Calculated properties

Formula, Space group, System, Theory, Volume [Å³ per atom], experiment
Cd4S2SeTe, R3m, -0.75% uniaxial strain along [1-100], r²SCAN0+SOC, 28.1, -
body-centered cubic Ta, -, uniaxially strained by +2% along [001], BEEF-vdW, 18.4, unstrained Ta (Im-3m): volume = 18.06 Å³/atom (diffraction)
H2SeCl, P1, P = 2 GPa, r²SCAN+D3(BJ), 16.6, -
Cd3GeN, Pm-3m, -, DFT-HSE06, 19.0, -